Calculated properties

Compound	Space group	System	Theory	Remark	Result	measured
ordered In<sub>0.75</sub>Al<sub>0.25</sub>As	P-43m	-	HISS	-	computed band gap 1.34 eV	-
InGaPSb	P3m1	-	PBEsol	-	formation energy from the elements -0.16 eV per atom	-
NiSb<sub>2</sub>	Fm-3m	-	HSE06	without LO-TO splitting	highest-frequency Γ mode without LO–TO splitting 125 cm^-1	-
Ni<sub>4</sub>Pt<sub>4</sub>FeMn	P2/m	-	SevenNet-0 (machine-learned potential)	not the ground state	formation energy from the elements 0.06 eV per atom	-
full-Heusler AlFeCo<sub>2</sub>	-	-1.2% uniaxial strain along [001]	MVS	-	magnetic moment per atom 1.35 Bohr magnetons per atom	unstrained AlFeCo2 (Fm-3m): saturation moment per atom 1.24 μB (bulk)
Al<sub>3</sub>MnTiZr<sub>2</sub>	P6mm	-	mBEEF	doubtful	mean atomic volume 17.5 Å³ per atom	-
ZnMg<sub>3</sub>S<sub>2</sub>Te<sub>2</sub>	Pmm2	-	r2SCAN	-	density ρ 3.556 g/cm^3; mean NN distance 2.554 Å; unit cell dimension a 4.229 Å; length of lattice vector b 4.280 Å; lattice constant c 11.80 Å; average distance from the Mg site to its 4 nearest neighbors 2.618 Å	-
K<sub>2</sub>RbLiOI<sub>2</sub>	I4mm	-	SCAN+rVV10	-	electron band mass 0.37 m_0	-
NaIBr<sub>2</sub>	R-3m	-	DD-RSH-CAM	-	computed smallest valence-to-conduction band gap at the same k-point 3.458 eV	-
Hf4N3O	Cmmm	-	MACE-MPA-0 (machine-learned potential)	-	mean atomic volume 11.8 Å³ per atom	-
Ti4CN3	Pmmm	-	r2SCAN	-	B<sub>0</sub> 287 GPa	-
ZnAu<sub>3</sub>La<sub>4</sub>	P4/mmm	at 8 GPa	PBEsol	-	mean atomic volume 23.2 Å³ per atom	-
MgIn2Te4	P-42m	-	HSE06	-	lowest zone-centre optic mode frequency (negative when imaginary) 45.33 cm^-1	-
Be<sub>4</sub>Se<sub>3</sub>O	P-43m	-	PBEsol	-	electron band mass 0.37 m_0	-
hexagonal Sb<sub>2</sub>Te	P-3m1	+0.75% biaxial strain in the (10-10) plane	r2SCAN+D3(BJ)	-	DOS within ~0.2 eV of E<sub>F</sub> 0.067 states/eV per atom; E<sub>strain</sub> 0.544 meV/atom; average in-plane normal stress (+ tensile, − compressive) 0.382 GPa	-
TaNi3Al2	P4/mmm	on the lattice of TaIr3Al2	optPBE-vdW	-	DOS within ~0.2 eV of E<sub>F</sub> 0.844 states/eV per atom	-
CuAgO<sub>2</sub>	C2/m	-	PBEsol	-	unit cell dimension a 6.220 Å; length of lattice vector b 2.792 Å; lattice constant c 5.801 Å; density ρ 7.118 g/cm^3; mean NN distance 1.922 Å; interaxial angle β in the conventional cell 109.6 °	a = 6.076, b = 2.809, c = 5.873 Å (neutron powder diffraction, on the paper's own axes)
Hg<sub>4</sub>Mg<sub>2</sub>Se<sub>5</sub>S	Cm	-	r2SCAN+D4	-	computed smallest valence-to-conduction band gap at the same k-point 0.730 eV	-
MoZn<sub>2</sub>O<sub>5</sub>	C2	at 6 GPa	HSE06	-	computed smallest valence-to-conduction band gap at the same k-point 3.557 eV	-
BiScCs<sub>2</sub>Te<sub>4</sub>	P2/m	-	PET-MAD-S 1.6 (machine-learned potential)	-	B<sub>0</sub> 28 GPa	-
Cu<sub>4</sub>AlTa	F-43m	-	PBEsol	without LO-TO splitting	highest-frequency Γ mode without LO–TO splitting 377 cm^-1	-
Al<sub>2</sub>SrBa<sub>2</sub>O<sub>6</sub>	C2/m	-	SevenNet-0 (machine-learned potential)	-	lowest zone-centre optic mode frequency (negative when imaginary) 15.48 cm^-1	-
Hg<sub>2</sub>Cd<sub>3</sub>MgSe<sub>2</sub>Te<sub>4</sub>	P1	-	PBEsol	doubtful: it relaxed to a cell whose proportions differ from the given one's by over 8%	mean atomic volume 31.9 Å³ per atom	-
Zn<sub>4</sub>LaBa	P6/mmm	-	PBEsol	-	B<sub>0</sub> 41 GPa	-